DFT results

[DFT-HSE06] Zn4TeO7 (space group F-43m): heat of formation = -1.3 eV atom⁻¹
[r²SCAN+rVV10] δ-Pd2Al3: volume = 16 Å^3/atom
[DFT-PBEsol] Ba2ZrTiO6 (space group Fm-3m) (remark: without LO-TO splitting): highest phonon wavenumber at q = 0 (without LO–TO splitting) = 778 cm-1
[DFT-r2SCAN] ZrO2 (space group Pca21): maximum electromechanical coupling coefficient k_t² = 2.9 %, maximum longitudinal piezoelectric strain coefficient = 3.3 pC/N, piezoelectric coefficient e33 along the direction of its maximum = 1.52 C/m², maximum effective transverse piezoelectric coefficient e31,f = 1.54 C/m², largest g33 over all crystal orientations = 14.8 mV m/N, max. harvester FoM e31,f²/ε = 9.5 GPa
[DFT-r2SCAN] Li4FeN2 (space group Immm): maximum local moment m_max = 2.98 μ_B, volume magnetization μ0M = 0.53 T
[DFT-r2SCAN] TiO2 (space group Pmmn): electronic contribution to the dielectric constant from r2SCAN = 5.52 [observed: TiO2 (rutile, P42/mnm): electronic permittivity = 7.37 (weighted mean over directions)]
[DFT-r2SCAN] B1 SrTe: theoretical lowest direct bandgap = 2.90 eV [observed: smallest direct gap = 3.6 eV (optical spectroscopy)]
[HSE06+D3] NaTlSe (space group Pnma): theoretical lowest direct bandgap = 1.69 eV, theoretical density = 6.42 g/cm^3
[DFT-r2SCAN] WTeO5 (space group P21): volume = 15 Å^3/atom
[r²SCAN+rVV10] Li2Si (space group R-3m): volume = 17 Å^3/atom
[DFT-r2SCAN] NaMo2O6 (space group Fm-3m): smallest principal value of ħω_p = 4.50 eV, solar absorptance of a flat surface = 49 %, plasmonic quality factor −ε1/ε2 at 633 nm = 0.00, R(633 nm) = 2 %, visible light transmittance of a film 10 nm thick = 94 %, reflectance contrast between polarisations at 633 nm = 0 points
[Boltzmann equation in r²SCAN] Rh2S3 (space group R-3c), temperature: 300: κl,avg at T = 300 K (r²SCAN) = 26.01 W/m·K
[Boltzmann equation in r²SCAN] BaTe2O5 (space group P2/c), temperature: 300: κl,avg at T = 300 K (r²SCAN) = 1.94 W/m·K, minimum over directions of the lattice thermal conductivity κl at 300 K from r2SCAN Boltzmann transport = 1.40 W/m·K, anisotropy factor κ_lat(max)/κ_lat(min) at T = 300 K from the BTE with the r2SCAN meta-GGA = 2.04, ⟨Γ/ω⟩ (phonon BTE, r2SCAN, 300 K) = 3.2 %, ratio of coherence conductivity κc to total lattice thermal conductivity κL at 300 K (BTE with the r2SCAN functional) = 15 %
[DFT-r2SCAN] LiRh6Si4 (space group P-6m2): theoretical density = 7.96 g/cm^3, cohesive energy (E_coh) = 5.62 eV atom⁻¹, electronic DOS g(EF) = 0.376 per eV per atom
[a learned potential, quasi-harmonic to first order, on a structure that the potential relaxed and DFT didn't] Ag3Tl7 (space group P63mc): orientationally averaged coefficient of linear thermal expansion α at 300 K from a machine-learned interatomic potential = 23.7 ×10⁻⁶ K⁻¹, average Grüneisen parameter at 300 K from a machine-learning potential = 2.01, MLIP-predicted isochoric thermal pressure coefficient at 300 K = 3.37 MPa/K, axial thermal expansivity along a at T = 300 K using a machine-learned force field = 30.8 ×10⁻⁶ K⁻¹, b-axis CTE at 300 K (ML potential) = 30.8 ×10⁻⁶ K⁻¹, MLIP-predicted c-axis CTE at 300 K = 9.5 ×10⁻⁶ K⁻¹
[r²SCAN+rVV10] Zr2NbIn (space group P4/mmm): theoretical density = 7.68 g/cm^3, energy above the convex hull of competing phases = 44 meV atom⁻¹, cohesive energy (E_coh) = 5.57 eV atom⁻¹, electronic DOS g(EF) = 0.88 per eV per atom